First-principles data

- SnO, sheet, +1% uniaxial strain in its plane, at right angles to a shortest lattice vector: DFT-PBEsol direction-averaged hole mass m_h (harmonic mean) 0.909 m_0, strain energy per atom -0.096 meV/atom, uniaxial stress (tension positive) 0.065 N/m
- TaNb2CN2 (space group C2): DFT-PBEsol average volume per atom 10.8 Å^3/atom
- ordered In1.25Ga0.75O3 (space group P1), under biaxial strain of +1% in the (001) plane: PET-OMAD-S (machine-learned potential) strain energy per atom 1.744 meV/atom, average in-plane stress (σ_xx + σ_yy)/2 (tensile > 0) 2.508 GPa
- ordered Ge0.75Si0.25O2 (space group C2/m), [001] axis strained by -2.4%, remaining dimensions unchanged: DFT-r2SCAN direction-averaged hole mass m_h (harmonic mean) 1.288 m_0, strain energy per atom 6.566 meV/atom, axial stress under uniaxial loading (tensile positive) -9.112 GPa
- cubic K2SiF6, +1.6% strain applied along the [001] axis: DFT-PBE (remark: doubtful) softest optical mode frequency at q = 0 (negative if unstable) 27.23 cm⁻¹
- CaMnSi (space group P4/nmm): DFT-PBE length of lattice vector a 3.941 Å, lattice parameter c 7.744 Å, crystal density 3.400 g/cm³, nearest-neighbor distance averaged over all atoms 2.602 Å, min. Mn–1NN distance 2.395 Å, maximum distance from Mn to its first-shell neighbors 2.395 Å [measured: a = 4.172, c = 7.121 Å (powder, neutron diffraction at low temperature)]
- InTe, two-dimensional crystal: PBE0@PBE ionisation energy 5.62 eV
- InGaAsBi (space group Pmm2): DFT-PBEsol (remark: doubtful: it includes the strain energy of another functional's geometry) formation energy -0.04 eV/atom
- β-cristobalite SiO2 (space group Fd-3m), -1.2% strain applied along the [001] axis: PBE+D3(BJ) calculated band gap E_g 6.23 eV [measured: unstrained SiO2 (phase not stated): band gap 9.0 eV (300 K)]
- GeBiSbS4 (space group Cm): rev-vdW-DF2 (remark: doubtful: the gap is so narrow that the bands may be inverted) direction-averaged hole mass m_h (harmonic mean) 0.577 m_0
- NbZr3O8 (space group I4/mmm): DFT-r2SCAN (remark: doubtful: it includes the strain energy of another functional's geometry) formation energy -3.39 eV/atom
- Hf2ZrGeO8 (space group Cm), on the lattice of Hf2TiGeO8: DFT-PBEsol m_e* 0.90 m_0